DFT-PBEsol gives hexagonal yttrium monoaluminate a calculated smallest direct gap of 3.797 eV.

DFT-PBE gives Cs2LiLuCl6 in Fm-3m (at 1.5 GPa) a calculated smallest direct gap of 5.270 eV.

hybrid DFT (HSE06) gives β-B4LaO12Sc3 a calculated smallest direct gap of 6.607 eV.

PBE+D3(BJ) predicts that trigonal SSeSn in P3m1 has a calculated smallest direct gap of 0.890 eV.

optB88-vdW gives hexagonal MoSeTe in P-6m2 (ε_biax = -2% in the (0001) plane) a calculated smallest direct gap of 0.759 eV.

HSE06@PBE predicts that orthorhombic Al4AsP3 in Amm2 (in the Ga4P3As lattice) has a calculated smallest direct gap of 2.105 eV.

PBE+D3 gives Na4SiO4 in P-1 (-3% uniaxial strain along [010]) a calculated smallest direct gap of 3.326 eV.

r²SCAN0 predicts that tetragonal Al3As2P in I-4m2 has a calculated smallest direct gap of 3.445 eV.

HSEsol predicts that rutile titanium(IV) oxide has a calculated smallest direct gap of 3.252 eV. As measured, it has a smallest direct gap of 3.2 eV (rutile).

PBE0@PBE gives Bi3AlO6 in R3 (+3% biaxial strain in the (0001) plane) a calculated smallest direct gap of 4.081 eV.

hybrid DFT (HSE06) predicts that rhombohedral GaInO6Sc2 in R3 (-1% strain applied along the [0001] axis) has a calculated smallest direct gap of 5.130 eV.

PBE0 predicts that rhombohedral As2B5P3 in R3m (ε_biax = +2% in the (0001) plane) has a calculated smallest direct gap of 4.107 eV.

LAK predicts that monoclinic CO4Sn in Cc has a calculated smallest direct gap of 3.258 eV.

DFT (LDA) gives rhombohedral Al3Ga2N5 in R3m a calculated smallest direct gap of 3.053 eV. In experiments on Al3Ga2N5 (alloy, P63mc), the band gap is 5.0 eV (film, 10 K, band-edge photoluminescence peak).

HSE06@PBE gives tetragonal O2SnZn in P4mm a calculated smallest direct gap of 1.650 eV.

hybrid DFT (HSE06) gives a nanosheet of ReS4V (uniaxial strain εxx = +3%, x ∥ shortest lattice vector) a calculated smallest direct gap of 1.715 eV.